First-principles data

C16H16N2O4 (#2) / r2SCAN+D3(BJ) / cell volume per atom: 9.0 Å^3/atom [expt.: volume = 9.31 Å³/atom (296 K, diffraction)]
Si3Ge4 (#12) / r²SCAN / cell volume per atom: 21.5 Å^3/atom
MnFe3PtNi3 (Imm2), +1% biaxial strain in the (001) plane / r²SCAN / cell volume per atom: 12.3 Å^3/atom
V5In (#65) / r²SCAN / cell volume per atom: 14.5 Å^3/atom
YbFe2Ge2 (#139), non-spin-polarized / HSE / cell volume per atom: 16.2 Å^3/atom
La3NiAl3Ge2 (#189) / DFT-LDA / cell volume per atom: 21.0 Å^3/atom
Mo3Co3Cu (R3m), at 4 GPa / EAM (force field) / cell volume per atom: 13.5 Å^3/atom
rocksalt TbTe, (110) plane strained biaxially by -2% / GGA-PBEsol / cell volume per atom: 28.4 Å^3/atom [expt.: unstrained TbTe (Fm-3m): volume = 28.40 Å³/atom (diffraction)]
BaZrGeO5 (#15) / MACE-MPA-0 (machine-learned potential) / cell volume per atom: 15.6 Å^3/atom
Cr8InGa (#83) / GGA-PBEsol / cell volume per atom: 12.5 Å^3/atom
Ni5MgAs (#123) / r²SCAN / cell volume per atom: 12.3 Å^3/atom
Ta2NbSbO10 (Pm) / GGA-PBEsol / cell volume per atom: 16.5 Å^3/atom